Simulation summary

Sb2Te3 in R-3m, at 8 GPa by PET-MAD-S 1.6+D3(BJ) (machine-learned potential) → average volume per atom 28 Å3/atom; vs experiment: Sb2Te3 (R-3m) at ambient pressure: volume 31.97 Å³/atom (302 K, diffraction)
MoSeTe in P-6m2, no. 187 by PBE+D3(BJ) → bulk modulus 53 GPa